Computed values

formula, symmetry, system, functional, volume [Å³/atom], lab value
rhombohedral HNSr2, "R3m, no. 160", -, LDA, 19, -
monoclinic HKO2Se, "P2_1/m, no. 11", -, HSE06, 18, -
Ga5AlN6, Pmm2, -, PBEsol, 11, -
monoclinic P2S, "P2_1/m, no. 11", -, LDA, 18, -
hexagonal CsH3Pd, "P6_3/mmc, no. 194", -, PBEsol, 18, -
rhombohedral AlBaCuZn, "R3m, no. 160", -, HSE06, 25, -
cubic GaMnPd2, "Fm-3m, no. 225", -, HSE06, 15, -
tetragonal AlInN2, "I-42d, no. 122", -1.5% uniaxial strain along [001], BEEF-vdW, 13, -
orthorhombic I2LiRb, "Cmcm, no. 63", -, MACE-MPA-0 (machine-learned potential), 42, -
trigonal Hf2N2S, "P-3m1, no. 164", -, LDA, 14, -
orthorhombic GaH4InNa2, "Amm2, no. 38", +0.8% uniaxial strain along [001], PET-OMat-S (machine-learned potential), 17, -
cubic Cu3S4Sb, "P-43m, no. 215", -, HSE06, 20, Cu3S4Sb (I-42m): volume 19.49 Å³/atom (diffraction)
tetragonal AlZr2, "I4/mcm, no. 140", -, HSE06, 21, -
trigonal GaIn2Na3O6, "P-31m, no. 162", -, MACE-MPA-0 (machine-learned potential), 12, -
CdI2-type HfTe2, -, at 0.5 GPa, r2SCAN+D3(BJ), 30, -
tetragonal CaHf2N4Sr, "P4mm, no. 99", -, r2SCAN0, 16, -
cubic Mg2Si, "Fm-3m, no. 225", +2% biaxial strain in the (111) plane, r²SCAN, 22, unstrained Mg2Si (Fm-3m): volume 21.22 Å³/atom (diffraction)
VPd, P4/mmm, -, optB86b-vdW, 14, -
tetragonal AgAsGa2Te2, "I-4m2, no. 119", -, r²SCAN, 28, -
Ti3Ni2Ga, P4/mmm, -, HISS, 14, -
tetragonal AlF4Tl, "P4/mmm, no. 123", -, PET-MAD-S 1.6 (machine-learned potential), 14, volume 14.23 Å³/atom (diffraction)
tetragonal CdTe4Zn3, "P-4m2, no. 115", -, PBEsol, 29, -
ZnSb2, Pna21, -, r²SCAN, 31, -
monoclinic CN2Ta2V4, "C2, no. 5", -, PBEsol, 11, -